Calculated properties

crystal & symmetry & system & theory & remark & result & experiment \\
\hline
Ca3AsSb & Pm-3m & - & GGA-PBEsol & - & lattice parameter a 5.424 Å; mass density 3.298 g cm⁻³; average nearest-neighbor distance 2.937 Å; shortest Sb nearest-neighbour distance 3.835 Å; maximum first-shell bond length around antimony 3.835 Å & - \\
Co2 Ir1 Ti1 & P4/mmm, tetragonal & - & GGA-PBEsol & - & elastic tensor component C$_{13}$ 197.4 GPa; elastic tensor component C$_{33}$ 398.1 GPa; elastic tensor component C$_{44}$ 193.5 GPa; VRH Poisson's ratio 0.275; polycrystalline P-wave velocity 6.112 km s⁻¹; polycrystalline transverse sound velocity 3.403 km s⁻¹ & - \\
Al3 Ga1 Ti1 Zr3 & Pm, monoclinic & - & GGA-PBE & - & lattice parameter a 6.002 Å; lattice parameter b 3.003 Å; c lattice constant 8.198 Å; mass density 5.307 g cm⁻³; average nearest-neighbor distance 2.897 Å; β (conventional cell) 90.02 deg & - \\
Hg1 Se1 Te1 Zn1 & P3m1, trigonal & - & GGA-PBE & - & formation energy per atom -0.37 eV/atom & - \\
defect chalcopyrite HgGa$_2$S$_4$ & - & - & HSE06@PBE & - & calculated minimum vertical band gap 2.680 eV & smallest direct gap = 2.85 eV (single crystal, 300 K, approximate, onset of direct transitions, Schottky barrier photosensitivity spectrum) \\
LiZnAuSn & F-43m & at 6 GPa & optB86b-vdW & - & DOS within ~0.2 eV of E$_F$ 0.226 states/eV per atom; average electron speed at the Fermi level 10.81 10⁵ m/s & - \\
As1 B1 & P6$_3$/mmc, hexagonal & - & r2SCAN+rVV10 & - & mass density 3.876 g cm⁻³; average nearest-neighbor distance 1.944 Å; lattice parameter a 3.367 Å; average of the 3 shortest interatomic distances from the As site 1.944 Å & As1 B1 (zincblende, F-43m): density = 5.22 g/cm³ (300 K) \\
Pt1 S2 Se2 Ti1 & C2/m, monoclinic & - & r²SCAN & doubtful: the gap is so narrow that the bands may be crossed or inverted & calculated minimum vertical band gap 0.290 eV & - \\
Al1 Ga1 N1 P1 & P3m1, trigonal & - & SevenNet-l3i5 (machine-learned potential) & - & atomic volume 15.4 Å3/atom & - \\
Y2ScInN4 & P2/m & -0.8% biaxial strain in the (001) plane & r²SCAN & - & electron effective mass 0.31 m_e & - \\
FeTiO3 & R3c & - & GGA-PBEsol & - & atomic volume 10.0 Å3/atom & FeTiO3 (R-3): volume = 10.53 Å³/atom (diffraction) \\
ordered Cu$_2$Sb$_{0.25}$As$_{0.75}$ & Amm2, orthorhombic & - & PBE+D3 & doubtful: it includes the strain energy of another functional's geometry & formation energy per atom 0.06 eV/atom & - \\
ordered W$_{0.25}$Mo$_{0.75}$Te$_2$ & Pmm2, orthorhombic & - & optB88-vdW & doubtful & electron effective mass 0.49 m_e & - \\
Ge5 Si7 & P3m1, trigonal & uniaxially strained by +2% along [1-100], zero transverse strain & HSE06 & - & calculated minimum vertical band gap 0.857 eV & - \\
Co2Ir & I4/mmm & on the lattice of Co2Cu & GGA-PBE & - & average electron speed at the Fermi level 3.374 10⁵ m/s; spin polarization around the Fermi energy -3.16 %; largest atomic spin magnetic moment 1.271 Bohr magnetons; direction-averaged ω$_p$ 6.878 eV; free-carrier plasma energy in the ab plane 7.067 eV; unscreened plasma frequency along c 6.482 eV & - \\
Mn1 Se1 & P6$_3$/mmc, hexagonal & - & LDA & - & bulk modulus B 66 GPa & - \\
ScNbO4 & P-4m2 & - & mBJ & - & orientationally averaged effective hole mass (harmonic average) 1.443 m_e & - \\
cubic perovskite BaCrO$_3$ & Pm-3m, cubic & - & r²SCAN & not the ground state & formation energy per atom -2.58 eV/atom & - \\
ScN & F-43m & on the lattice of GaN & GGA-PBEsol & - & average nearest-neighbor distance 1.948 Å; average of the 4 shortest interatomic distances from the Sc site 1.948 Å & - \\
Mn1 P1 Se3 & R-3, rhombohedral & strained +1.5% in shear between [11-20] and [1-100] & LDA & - & net magnetic moment μ 0.00 μB/atom & - \\
Au1 Pd1 Sn2 & P3m1, trigonal & - & PET-OMat-S (machine-learned potential) & - & formation energy per atom -0.35 eV/atom & - \\
O3 Pd1 Sr2 & Immm, orthorhombic & uniaxial [001] strain of +1% & GGA-PBEsol & - & lowest Γ-point phonon frequency excluding acoustic modes (imaginary reported as negative) -153.4 cm^-1 & - \\
beta-Si$_3$N$_4$ & - & -0.5% (0001) biaxial strain & TPSS & - & calculated band gap 4.35 eV & unstrained Si3N4 (amorphous): band gap = 5.0 eV (stoichiometric) \\
O8 Sn1 Ti3 & C2/m, monoclinic & -1.2% (001) biaxial strain & GFN1-xTB (tight binding) & - & electron effective mass 1.13 m_e & - \\
Hf2 N3 Nb1 & Immm, orthorhombic & - & vdW-DF-cx & - & atomic volume 11.3 Å3/atom & - \\
VTaO4 & I-4m2 & spins alternating (110) planes & GGA-PBEsol & - & largest atomic spin magnetic moment 1.489 Bohr magnetons; energy relative to the ferromagnetically initialized configuration 128.2 meV per V atom & - \\
2H-WSSe & - & - & GFN1-xTB (tight binding) & - & atomic volume 17.8 Å3/atom & - \\
B1 Co6 Hf1 Zr1 & P4mm, tetragonal & -2.4% (100) biaxial strain & GGA-PBE & - & DOS within ~0.2 eV of E$_F$ 0.686 states/eV per atom; spin polarization around the Fermi energy -57.85 %; largest atomic spin magnetic moment 0.799 Bohr magnetons; strain energy E$_s$ 16.34 meV atom⁻¹; ⟨σ$_∥$⟩ (tension positive) -9.476 GPa & - \\
Ni1 O1 & P4/nmm, tetragonal & - & vdW-DF2 & - & atomic volume 12.0 Å3/atom & Ni1 O1 (Fm-3m): volume = 9.08 Å³/atom (diffraction) \\
ordered Cd$_{0.5}$Zn$_{0.5}$Te & P3m1, trigonal & -1% (0001) biaxial strain & HSE06@PBE & - & calculated minimum vertical band gap 1.464 eV & - \\
Ca2CoTe3O9 & P-1 & - & r²SCAN & - & net magnetic moment μ 0.00 μB/atom & - \\
La1 O3 Sc1 & P3m1, trigonal & - & GGA-PBEsol & doubtful & calculated band gap 3.52 eV & La1 O3 Sc1 (Pnma): band gap = 6.0 eV (onset of optical conductivity) \\